{"formula": "WO3", "sg": "Pm-3m", "case": "+0.8% uniaxial strain along [001]", "xc": "SevenNet-l3i5 (machine-learned potential)", "remark": "without LO-TO splitting", "highest phonon wavenumber at q = 0 (without LO–TO splitting) [cm-1]": 587}
{"formula": "cubic perovskite strontium hafnate", "xc": "DFT (PBE)", "remark": "without LO-TO splitting", "highest phonon wavenumber at q = 0 (without LO–TO splitting) [cm-1]": 567}
{"formula": "wurtzite magnesium telluride", "sg": "P6_3mc, hexagonal", "case": "under biaxial strain of +0.8% in the (11-20) plane", "xc": "DFT (PBE)", "remark": "without LO-TO splitting", "highest phonon wavenumber at q = 0 (without LO–TO splitting) [cm-1]": 253}
{"formula": "Al3PAsSb", "sg": "P3m1, trigonal", "case": "[0001]–[11-20] shear strain: +0.75%", "xc": "DFT (PBEsol)", "remark": "without LO-TO splitting", "highest phonon wavenumber at q = 0 (without LO–TO splitting) [cm-1]": 425}
{"formula": "xenotime yttrium phosphate", "sg": "I4_1/amd, tetragonal", "experiment": "highest zone-centre phonon 1056 cm⁻¹ (295 K, micro-Raman)", "xc": "r2SCAN meta-GGA", "remark": "without LO-TO splitting", "highest phonon wavenumber at q = 0 (without LO–TO splitting) [cm-1]": 1058}
{"formula": "CdPbTe2", "sg": "P3m1, trigonal", "xc": "SevenNet-l3i5 (machine-learned potential)", "remark": "without LO-TO splitting", "highest phonon wavenumber at q = 0 (without LO–TO splitting) [cm-1]": 135}
{"formula": "trigonal tellurium", "sg": "P3_221, trigonal", "case": "-4.5% axial strain in the [1-100] direction", "experiment": "unstrained Te (crystalline tellurium, P3121): highest zone-centre phonon 142 cm⁻¹ (Raman scattering)", "xc": "r2SCAN+rVV10", "remark": "without LO-TO splitting", "highest phonon wavenumber at q = 0 (without LO–TO splitting) [cm-1]": 136}
{"formula": "ZrHfSe4", "sg": "P-3m1, trigonal", "case": "under biaxial strain of +1.5% in the (0001) plane", "xc": "PBE+D3(BJ)", "remark": "without LO-TO splitting", "highest phonon wavenumber at q = 0 (without LO–TO splitting) [cm-1]": 250}